WRuAl (P3112)
functional: GGA-PBEsol
lowest zone-center optical phonon frequency (negative if imaginary): 74.92 cm-1

Ba1 F1 Se2 Y1 (P4/mmm)
functional: PET-MAD-S 1.6 (machine-learned potential)
ΔEf: -2.90 eV atom⁻¹

rhombohedral LaCuO3, -1.2% [11-20] uniaxial strain
functional: GGA-PBEsol
mean atomic volume: 11.2 Å³/atom
measured: unstrained LaCuO3 (R-3c): volume 11.54 Å³/atom (diffraction)

Hf2TaTiN2 (Amm2), on the lattice of Hf2ZrTiN2
functional: LDA
average DOS within approximately ±0.2 eV of the Fermi level: 0.443 states/eV per atom

O8 Ti1 Zn6 (Fm-3m)
functional: r²SCAN
me*: 0.27 m_e

As1 Ga1 O3 (R3m)
functional: SCAN
ΔEf: -1.64 eV atom⁻¹

F5 Pd1 Rb2 (P4/mmm), under 2.5 GPa pressure
functional: HSE
mean atomic volume: 18.2 Å³/atom

Mn1 Os2 Sc2 Sn1 (P-3m1)
functional: MACE-MPA-0 (machine-learned potential)
C44: 70.00 GPa
Poisson's ratio (Hill): 0.271
longitudinal sound speed in the polycrystalline material: 4.874 km s⁻¹
polycrystalline transverse sound velocity: 2.732 km s⁻¹
Debye temperature from elastic wave velocities: 353.9 K

In1 N1 Sc2 Y1 (P4/mmm)
functional: WC
ΔEf: -1.18 eV atom⁻¹

Hf1 O6 Sc2 Sr1 (R-3)
functional: r²SCAN
ΔEf: -3.66 eV atom⁻¹

Cu2 Ge2 Y1 (I4/mmm)
functional: GGA-PBEsol
average DOS within approximately ±0.2 eV of the Fermi level: 0.228 states/eV per atom
direction-averaged Drude plasma frequency: 4.916 eV
ωp (basal plane): 4.929 eV
Drude plasma frequency for light polarized along c: 4.889 eV
directionally averaged resistivity–mean free path product: 16.68 10⁻¹⁶ Ω m²
basal-plane ρλ: 17.81 10⁻¹⁶ Ω m²

gadolinium orthovanadate (GdVO4) (P4/nbm), -3% [110] uniaxial strain
functional: GGA-PBEsol
largest local magnetic moment (spin contribution): 6.877 μ_B
ΔE vs. the undeformed cell: 4.831 meV per atom
σ (uniaxial, tension positive): -4.378 GPa

Cl2 Cs1 (I4/mmm), -0.5% [100] uniaxial strain
functional: r2SCANh
computed VBM–CBM gap: 3.29 eV

BeZn3STe3 (R3m)
functional: r2SCAN+D3(BJ)-ATM
me*: 0.26 m_e

CdI2-type silicon(IV) sulfide, +3% (0001) biaxial strain, out-of-plane dimension fixed
functional: rVV10
computed smallest valence-to-conduction band gap at the same k-point: 1.785 eV

I3 K1 Rb2 (P-3m1)
functional: DD-RSH-CAM
computed smallest valence-to-conduction band gap at the same k-point: 6.408 eV